## FeCuN (P4/nmm)
r2SCAN+SOC results
net magnetization: 1.2 μB per atom

## CaNi4O8 (R-3m)
LDA results
net magnetization: 0.1 μB per atom

## MnIrPtAl (F-43m)
PBEsol results
net magnetization: 1.1 μB per atom

## NiNa2O2 (R-3m)
r2SCAN results
net magnetization: 0.3 μB per atom

## Ba2VO4 (I4/mmm)
vdW-DF2 results
net magnetization: 0.1 μB per atom

## GaMn2C MAX phase (P63/mmc)
rSCAN results
net magnetization: 1.2 μB per atom

## cubic MnZrF6 (Fm-3m), +1% biaxial strain in the (001) plane, other dimensions held
PBE0 results
net magnetization: 0.6 μB per atom

## Pd3Rh (I4/mmm)
PBEsol results
remark: doubtful: two programs disagree under PBEsol
net magnetization: 0.3 μB per atom

## CrMo2NbO6 (R3)
PBEsol results
remark: doubtful
net magnetization: 0.1 μB per atom

## rutile molybdenum(IV) oxide (P42/mnm), shear strain of +3.6% between the [110] and [001] directions
TM results
net magnetization: 0.7 μB per atom

## CoRh2Mo3 (P-6m2), pressurized to 2 GPa
SCAN results
net magnetization: 0.2 μB per atom

## RuLu2LiO6 (P21/c), constrained to the LiLa2RuO6 lattice
PBEsol results
net magnetization: 0.3 μB per atom

## WFeCa2O6 (Fm-3m)
HSE06 results
remark: doubtful: the run may have ended in a false, metastable or unconverged electronic or spin state
net magnetization: 0.0 μB per atom

## Au5Mn (Cmmm)
PBEsol results
net magnetization: 0.7 μB per atom

## ReRbCl6 (R-3)
r2SCAN+D3(BJ)-ATM results
net magnetization: 0.2 μB per atom

## Ni7Ge (Fm-3m), +3.6% biaxial strain in the (001) plane, other dimensions held
PBEsol results
net magnetization: 0.3 μB per atom

## CsLiMnTe2 (I-4m2), +0.8% biaxial strain in the (001) plane
MS-B86bl results
remark: not the ground state
net magnetization: 1.0 μB per atom

## CuAgF6 (P312), shear strain of +3.6% between the [11-20] and [1-100] directions
PBEsol results
net magnetization: 0.0 μB per atom

## MnPt (Pm-3m), constrained to the NiMn lattice
rSCAN results
net magnetization: 2.3 μB per atom

## L10 FeNi (P4/mmm), (110) plane strained biaxially by +1%
HSE06 results
remark: doubtful: it relaxed to a cell whose proportions differ from the given one's by over 8%
net magnetization: 2.1 μB per atom
experiment: unstrained Fe0.5Ni0.5 (alloy, Fm-3m): saturation moment per atom 1.69 μB (experimental value quoted from Swartzendruber et al.)

## AlCo2La (R-3m)
r2SCAN results
net magnetization: 0.8 μB per atom

## vanadium(II) sulfide (Cm), constrained to the NbS lattice
LDA results
net magnetization: 0.0 μB per atom

## CoMnTe (F-43m), [111] axis strained uniaxially by -1.5%
TPSS results
net magnetization: 1.3 μB per atom

## Pt3VY2 (R-3m)
r2SCAN results
net magnetization: 0.4 μB per atom

## PdCo2Fe (P4mm)
vdW-DF-cx results
net magnetization: 1.6 μB per atom

## TiRhNi2 (I4/mmm), at 4.5 GPa
LDA results
net magnetization: 0.1 μB per atom

## ZrVS4 (P2/m)
AM05+SOC results
net magnetization: 0.2 μB per atom

## NbMn4Pb (F-43m)
PBEsol results
net magnetization: 0.6 μB per atom

## yttrium orthochromite (R-3c)
SCAN+rVV10 results
remark: not the ground state
net magnetization: 0.6 μB per atom

## AlFe2Ge (Fm-3m)
mBEEF results
net magnetization: 0.0 μB per atom

## GaCo2Sc3 (P4/mmm)
HSE03 results
net magnetization: 0.2 μB per atom

## RhCo4 (I4/m)
HSE06 results
net magnetization: 1.8 μB per atom